cristobalite-type GeO<sub>2</sub> (space group P4<sub>1</sub>2<sub>1</sub>2), -1.5% equibiaxial strain in (100) by HLE17 => calculated lowest direct band-gap energy E<sub>dir</sub> 4.269 eV [measured: unstrained GeO2 (rutile, P42/mnm): optical gap 5.35 eV (direct-allowed transition)]
CdI2-type HfS<sub>2</sub>, at a pressure of 1.5 GPa by B3LYP => calculated lowest direct band-gap energy E<sub>dir</sub> 3.102 eV
monoclinic Se (space group P2<sub>1</sub>) by rVV10 => calculated lowest direct band-gap energy E<sub>dir</sub> 0.746 eV [measured: Se (P3221): smallest direct gap 1.95 eV (at an unstated temperature)]
InAlP2 (space group P-4m2) by evGW0@PBEsol => calculated lowest direct band-gap energy E<sub>dir</sub> 2.443 eV [measured: In0.5Al0.5P (zincblende random alloy, F-43m): smallest direct gap 2.6 eV (film, low-temperature optical absorption)]
trigonal ordered Mg<sub>0.25</sub>Hg<sub>0.25</sub>Zn<sub>0.5</sub>Se (space group P3m1), with the lattice vectors of MgHgZn<sub>2</sub>S<sub>4</sub> by PBEsol => calculated lowest direct band-gap energy E<sub>dir</sub> 0.755 eV
orthorhombic LiHS (space group Ama2), with the lattice vectors of LiHSe by HSE06 => calculated lowest direct band-gap energy E<sub>dir</sub> 4.591 eV
HgMg3S3Se (space group R3m) by HSE06 => calculated lowest direct band-gap energy E<sub>dir</sub> 2.090 eV
tetragonal aluminum niobium oxide AlNbO<sub>4</sub> (space group I-4m2), I-4m2 starting geometry by RS-DDH => calculated lowest direct band-gap energy E<sub>dir</sub> 3.770 eV
NbOsP (space group F-43m) by PBEsol (remark: doubtful: the gap is so narrow that the bands may be crossed or inverted) => calculated lowest direct band-gap energy E<sub>dir</sub> 1.531 eV
Si2Sb2TeSe5 (space group P1), at 1 GPa by M06-SX => calculated lowest direct band-gap energy E<sub>dir</sub> 1.164 eV
hexagonal lithium zinc arsenide LiZnAs (space group P6<sub>3</sub>mc) by r²SCAN => calculated lowest direct band-gap energy E<sub>dir</sub> 1.100 eV [measured: LiZnAs (F-43m): band gap 1.5 eV (direct)]
CaSnI4 (space group C2/m) by HSEsol => calculated lowest direct band-gap energy E<sub>dir</sub> 2.849 eV
triclinic strontium yttrium fluoride SrYF<sub>5</sub> (space group P-1) by HISS => calculated lowest direct band-gap energy E<sub>dir</sub> 8.883 eV
trigonal ordered In<sub>0.75</sub>Al<sub>0.25</sub>As<sub>0.5</sub>Sb<sub>0.5</sub> (space group P3m1), [0001] axis strained uniaxially by -2% by HSEsol => calculated lowest direct band-gap energy E<sub>dir</sub> 0.237 eV, axial stress under uniaxial loading (tensile positive) -2.281 GPa
triclinic ordered HgIn<sub>0.5</sub>Al<sub>0.5</sub>Br<sub>2</sub> (space group P1), with the lattice vectors of Hg<sub>2</sub>InAlCl<sub>4</sub> by mTASK => calculated lowest direct band-gap energy E<sub>dir</sub> 2.019 eV
orthorhombic BeZn<sub>4</sub>Se<sub>3</sub>Te<sub>2</sub> (space group Imm2) by HSE06 => calculated lowest direct band-gap energy E<sub>dir</sub> 2.226 eV